With G0W0@r2SCAN (with r2SCAN's spin-orbit coupling added), we obtain for Mg5Sn2Se3I8 [P-3m1, trigonal] a theoretical minimum direct band gap (G0W0+SOC) of 1.37 eV and a lowest direct bandgap relative to the fundamental bandgap (one-shot GW with spin-orbit interaction) of 0.00 eV.
Calculations on CaMnO2 [R-3m, rhombohedral] with DFT-r2SCAN yield an elastic shear modulus of 61 GPa and an E of 159 GPa.
Calculations on the (112) surface of CuAu-I ordered InGaAs2 [P-4m2] with r2SCAN+rVV10 yield a γ_surf of 0.74 J m⁻².
With DFT-r2SCAN, we obtain for ThCr2Si2-type SmIr2Si2 a volume of 16.8 Å³ per atom.
With DFT-r2SCAN, we obtain for SmPdSn [Pnma, orthorhombic] a density ρ of 9.09 g/cm^3 and a total density of states (TDOS) at EF of 0.535 per eV per atom.
Calculations on Cu3TaO4 [C2/c, monoclinic] (no spin) with r2SCAN+U+rVV10 yield a formation energy per atom of -1.64 eV/atom.
Calculations on NiTi7O16 [P-4m2, tetragonal] with DFT-r2SCAN yield a formation energy per atom of -2.98 eV/atom.
Calculations on a dilute Cu solute in Sc8Ti7N14 [P-1] with DFT-r2SCAN yield a copper heat of solution of 3.32 eV, a solution enthalpy ΔH_sol of Cu at the solid solubility limit of 3.32 eV, a ΔV per Cu atom of 1.2 Å3 and a ΔH_sol(saturation) − ΔH_sol(elemental reference) of 0.00 eV.
Calculations on the (001) surface plane of Bi5Ti2Ta15Nb2O54 [P1, triclinic] with DFT-r2SCAN (remark: may be polar) yield a γ_surf of 1.12 J m⁻².
With r2SCAN+rVV10, we obtain for Heusler Ru2HfSn a formation energy per atom of -0.72 eV/atom.
With DFT-r2SCAN, we obtain for the (111) surface plane of Na2Li2Sr2CaSi2N6 [Cm, monoclinic] (remark: may be polar) a γ_surf of 0.85 J m⁻².
With r2SCAN+U, we obtain for the (2-1-16) surface plane of Ni6In2O9 [R-3, rhombohedral] a γ_surf of 1.02 J m⁻².
With DFT-r2SCAN, we obtain for NdMg2P2 [P-3m1] a formation energy per atom of -1.12 eV/atom.
With DFT-r2SCAN, we obtain for TaSi2 (tantalum disilicide) [Cmcm, orthorhombic] a volume of 14.9 Å³ per atom. In experiments on TaSi2 (P6422), the volume is 14.47 Å³/atom (diffraction).
Calculations on N vacancy in ZnGa2SnN4 [I-42m] with a hydrogen-like model (on r2SCAN's band mass) (remark: a hydrogen-like estimate) yield a donor level below the CBM (DD-RSH-CAM) of 0.01 eV.
With r2SCAN+rVV10, we obtain for MgGe4Te2 [R-3m] a net magnetic moment μ of 0.00 μB/atom.
Calculations on the (310) surface plane of Sr3Be2ZnSi3 [Cmcm, orthorhombic] with DFT-r2SCAN yield a γ_surf of 0.87 J m⁻².
Calculations on La12GaSi5 [Immm] with r2SCAN+rVV10 yield a bulk modulus B0 of 44 GPa.
Calculations on Ir8Pd3Hg3CdGa3Al6 [Pmm2] with DFT-PBEsol yield a density ρ of 13.68 g/cm^3, an energy relative to competing phases of 9 meV/atom and a total density of states (TDOS) at EF of 0.27 per eV per atom.
With r2SCAN+rVV10, we obtain for Ba2BiInSe5 [Pnma, orthorhombic] an elastic shear modulus of 16 GPa and an E of 42 GPa.
Calculations on the (112) surface plane of Pd6GaSb [P4/mmm, tetragonal] with DFT-r2SCAN yield a work function Φ of 4.74 eV.
Calculations on the neutral point defect V_Ga in W2GaB2 [Pmmn, orthorhombic] with DFT-r2SCAN yield a net magnetic moment of the vacancy supercell relative to the pristine supercell of 0.00 Bohr magnetons.
With DFT-r2SCAN, we obtain for Sc4ZrN4 [I4/m, tetragonal] an elongation of the Wulff polyhedron of 1, a degree of flatness of the equilibrium particle shape of 1.07, a dominant facet family's share of the equilibrium crystal shape (ECS) area of 64 %, a weighted surface energy γ̄ (Wulff shape) of 1.46 J m⁻², an energy of formation of a 5 nm nanocrystal of -1.721 eV/atom and a sphericity Ψ of the equilibrium particle shape of 0.82.
With the study of adsorption in BEEF-vdW (on RPBE's structures), we obtain for the (0001) surface of Ti5C4O2 [P-3m1] a BEEF-vdW ensemble uncertainty in the H adsorption energy of 0.17 eV.